DFT results

We ran vdW-DF3-opt2 on LiLuF4 (I4_1/a, no. 88) and found that its volume is 12 Å^3/atom.
Experiment gives CeN (Fm-3m) a volume of 15.73 Å³/atom (diffraction). When rock salt CeN is calculated with r2SCANh, the volume is 17 Å^3/atom.
Experimentally, ZrMo2 (Fd-3m) has a volume of 18.36 Å³/atom (diffraction). We ran PBE+D3 on cubic Laves phase ZrMo2 and found that its volume is 18 Å^3/atom.
Experiment gives Ba3P3O10Cl (Pca21) a volume of 16.64 Å³/atom (293 K, diffraction). We ran RPBE on Ba3P3O10Cl (Pca2_1, no. 29) and found that its volume is 18 Å^3/atom.
When CsOs2O6 (Fd-3m, no. 227) is calculated with PBE+D3, the volume is 15 Å^3/atom.
In the lab, LiV3O8 (P21/m) shows a volume of 11.48 Å³/atom (diffraction). When LiV3O8 (P2_1/m, no. 11) is calculated with r2SCANh, the volume is 11 Å^3/atom.
In experiments on YIr2 (Fd-3m), the volume is 17.58 Å³/atom (diffraction). When C15 YIr2 (Fd-3m) is calculated with PBE, the volume is 18 Å^3/atom.
Experiment gives MnB4 (C2/m) a volume of 7.33 Å³/atom (diffraction). We ran r2SCAN+D4 on MnB4 (P2_1/c, no. 14) and found that its volume is 7 Å^3/atom.
When Heusler LiPd2Ge (Fm-3m) is calculated with r2SCAN+D4, the volume is 14 Å^3/atom.
In experiments on PdCu3 (Pm-3m), the volume is 12.56 Å³/atom (diffraction). We ran PET-MAD (a learned potential that was trained on r2SCAN), at its own relaxed structure and not DFT's on L12 PdCu3 (Pm-3m) and found that its volume is 12 Å^3/atom.
In the lab, CrCl2 (Pnnm) shows a volume of 23.00 Å³/atom (diffraction). We ran B3LYP on CrCl2 (Pnnm, no. 58) and found that its volume is 28 Å^3/atom.
Experimentally, CaNb2O6 (Pbcn) has a volume of 12.41 Å³/atom (diffraction). We ran r2SCANh on fersmite (CaNb2O6) and found that its volume is 12 Å^3/atom.
Measurements on Ag (Fm-3m) find a volume of 16.87 Å³/atom (diffraction). We ran revPBE on Ag (Fm-3m) and found that its volume is 18 Å^3/atom.
Experimentally, Sr (Fm-3m) has a volume of 56.32 Å³/atom (diffraction). We ran r2SCAN0 on Sr (Fm-3m, no. 225) and found that its volume is 58 Å^3/atom.
Measurements on HoCoO3 (Pnma) find a volume of 10.27 Å³/atom (diffraction). We ran rVV10 on perovskite HoCoO3 and found that its volume is 11 Å^3/atom.
When inverse Heusler Fe2CoSi (F-43m) is calculated with HSE06+D3, the volume is 11 Å^3/atom.